Simulation summary

According to r²SCAN, orthorhombic ZnBe2S3 (Fdd2, orthorhombic) has a density of 3.10 g/cm³, an energy above competing phases of 18 meV/atom and a cohesive energy of 4.10 eV/atom.
At the r2SCAN+rVV10 level, Pd3Te2 (Cmcm) shows a shear modulus of 29 GPa and a Young's modulus of 82 GPa.
According to r²SCAN, rhombohedral InAsTe3 (R3m, rhombohedral) has a density of 5.61 g/cm³, an energy above competing phases of 61 meV/atom and a cohesive energy of 2.58 eV/atom.
At the GGA-PBEsol level, Ti2TaC3 (Pnma) shows a bulk modulus of 295 GPa.
At the r²SCAN level, Er5P4Se (Immm) shows a bulk modulus of 95 GPa.
According to r2SCAN+U, triclinic Sr16Cu7CrO28 (P1, triclinic) has a formation energy of -2.3 eV/atom.
At the r²SCAN level, hexagonal SmNiAs (P-6m2, hexagonal) shows a volume of 19 Å³/atom.
At the DD-RSH-CAM with spin-orbit coupling level, monoclinic HgAu4Ge2S7 (Cc, monoclinic) shows a calculated excess of the least direct gap over the band gap by DD-RSH-CAM of 0.01 eV.
According to RPBE, a monoclinic Y3RhGa3(20-1) slab (C2/m, monoclinic) (remark: on (20−1), next to Ga and Y) has a barrier to splitting adsorbed N2 in RPBE of 0.89 eV, a barrier to splitting gaseous N2 in RPBE of 0.20 eV, an energy of N2's fragments side by side in RPBE of -2.14 eV and a transition-state energy for splitting N2 in RPBE of 0.204 eV.
According to r²SCAN, rhombohedral CoNi6Cu (R-3m, rhombohedral) (remark: the magnetic order is undecided) has a largest atomic moment of 1.98 μB, a magnetisation of 0.82 T, a size of the spin polarisation at Fermi level of 75 % and a lead of parallel spins over the best other order of 1 meV per magnetic atom.
According to HSE, orthorhombic BaFeF4 (Cmc21, orthorhombic) has a calculated band gap of 4.0 eV.
According to a hydrogen-like model (on r2SCAN+rVV10's band mass), Ru substituting for In (Ru_In) in monoclinic ZnInGeAs3 (Cm, monoclinic) (remark: a hydrogen-like estimate) has a defect's donor level by HSE06, below the conduction-band bottom of 0.00 eV and a defect's deepest level by HSE06, from the nearer band edge of 0.00 eV.
At the r²SCAN level, Mg2Zr (C2/m) shows a net magnetic moment of 0.0 μB/atom.
According to r2SCAN+rVV10, a cubic ordered Hg0.25Cd0.75Te(100) slab (P-43m, cubic) (different surface termination) has a surface energy of 0.4 J/m2.
At the r²SCAN level, Sr2PdTiO6 (R-3) shows a volume of 12 Å³/atom.
According to r²SCAN, a bcc Nb(211) slab has a work function of 3.8 eV. Measurements on the (211) surface of Nb (Im-3m) find a work function of 4.45 eV ((211) face).
At the r²SCAN level, a cubic PdBi3(211) slab (Im-3, cubic) shows a surface energy of 0.5 J/m2.
According to r²SCAN, tetragonal CuAlTe2 (I-42d, tetragonal) has a density of 5.25 g/cm³, an energy above competing phases of -37 meV/atom and a cohesive energy of 3.43 eV/atom. In experiments on it, the density is 5.5 g/cm³ (chalcopyrite).
According to r2SCAN+rVV10, Sr3In3Al (C2/m) has a density of 4.72 g/cm³, an energy above competing phases of 19 meV/atom, a cohesive energy of 3.01 eV/atom and a states at Fermi level of 0.63 per eV per atom.
At the r²SCAN level, Chevrel-type CdMo6Se8 shows a density of 6.95 g/cm³, an energy above competing phases of 31 meV/atom, a cohesive energy of 4.26 eV/atom and a states at Fermi level of 0.65 per eV per atom.
At the r2SCAN+rVV10 level, monoclinic Cs2Ga2As2O (C2/m, monoclinic) shows a volume of 26 Å³/atom.
At the r²SCAN level, gruzdevite (Cu6Hg3Sb4S12) shows a density of 5.66 g/cm³, an energy above competing phases of 16 meV/atom and a cohesive energy of 3.11 eV/atom. Experiment gives it a density of 5.88 g/cm³ (gruzdevite, calculated from X-ray cell).
According to r²SCAN, a monoclinic Gd7TmGa8O24(120) slab (Cm, monoclinic) has a surface energy of 1.4 J/m2.
At the r2SCAN+rVV10 level, trigonal Ag2GaAlO4 (P-3m1, trigonal) shows a shear modulus of 54 GPa and a Young's modulus of 147 GPa.
At the a hydrogen-like model (on r2SCAN's band mass) level, Zn substituting for In (Zn_In) in chalcopyrite CuInS2 (remark: a hydrogen-like estimate) shows a defect's acceptor level, above the valence-band top of 0.07 eV and a defect's deepest level, from the nearer band edge of 0.07 eV.
According to a search for other structures (r2SCAN, from learned potentials' guesses), monoclinic Zr3NiGa3 (C2/m, monoclinic) has a height above the crystal of the lowest other structure that a search finds of 20 meV per atom.
At the r²SCAN level, monoclinic InSbO4 (P21/c, monoclinic) (non-spin-polarized) shows a formation energy of -1.7 eV/atom.
At the HSE level, tetragonal Ag3Hg2In3Te8 (P-4, tetragonal) shows a calculated least direct gap of 0.69 eV.
At the r²SCAN level, a dilute Mg solute in monoclinic MgNb18Ga11 (C2, monoclinic) (remark: with the Mg on Nb) shows a heat of solution of the dopant of 0.41 eV, a heat of solution of the dopant at saturation of 0.49 eV, a change of volume by one atom of the dopant of 2.2 Å³ and a binding energy of the dopant with a vacancy of 0.52 eV.
At the HSE level, tetragonal In2AlSb3 (I-4m2, tetragonal) shows a calculated least direct gap of 0.94 eV and a calculated band gap with spin-orbit coupling of 0.70 eV.
At the r2SCAN+U+rVV10 level, Mn3(SeO3)4 (P-1) shows a bulk modulus of 29 GPa.
At the r²SCAN level, K in an interstitial position (K_i) in zinc-blende Ge0.5Si0.5 (F-43m, cubic) (remark: may include the filling of a band) shows a binding energy of one added K atom of -4.03 eV and a voltage for one added K atom of -4.03 V.